First-principles data

## ordered Mg0.2Cd0.8S (R3m, rhombohedral)
DFT (PBE) results
E_f: -0.79 eV/atom

## Li4Co4PAs3 (Amm2)
DFT (PBEsol) results
E_f: -0.57 eV/atom

## Ta2O5 (Pmmn, orthorhombic)
DFT (PBEsol) results
E_f: -2.90 eV/atom
measured: Ta2O5 (β, orthorhombic): formation enthalpy -2047.3 kJ/mol

## Ag6AlSb (Pmm2)
vdW-DF-C09 results
remark: doubtful: it includes the strain energy of another functional's geometry
E_f: 0.00 eV/atom

## Co3IrRu3 (P3m1, trigonal)
DFT (PBE) results
E_f: 0.08 eV/atom

## RhCo2Ni (Pmm2)
revPBE results
remark: doubtful: it includes the strain energy of another functional's geometry
E_f: 0.02 eV/atom

## NiSi (P6_3/mmc, hexagonal)
DFT (PBE) results
E_f: -0.02 eV/atom
measured: NiSi (Pnma): formation enthalpy -86.3 kJ/mol, or -0.447 eV/atom

## Ti2LiN3 (Cmcm, orthorhombic)
PET-OMAD-S (machine-learned potential) results
E_f: -1.50 eV/atom

## Al7Sn (P4/mmm, tetragonal)
DFT (PBEsol) results
E_f: 0.07 eV/atom

## CuBiNCl (R3m)
DFT-LDA results
E_f: 0.10 eV/atom

## ordered PtGa1.75Al0.25 (Amm2, orthorhombic)
DFT (PBEsol) results
E_f: -0.63 eV/atom

## Sn5OSe4 (I4/mmm, tetragonal)
DFT (PBEsol) results
E_f: -0.46 eV/atom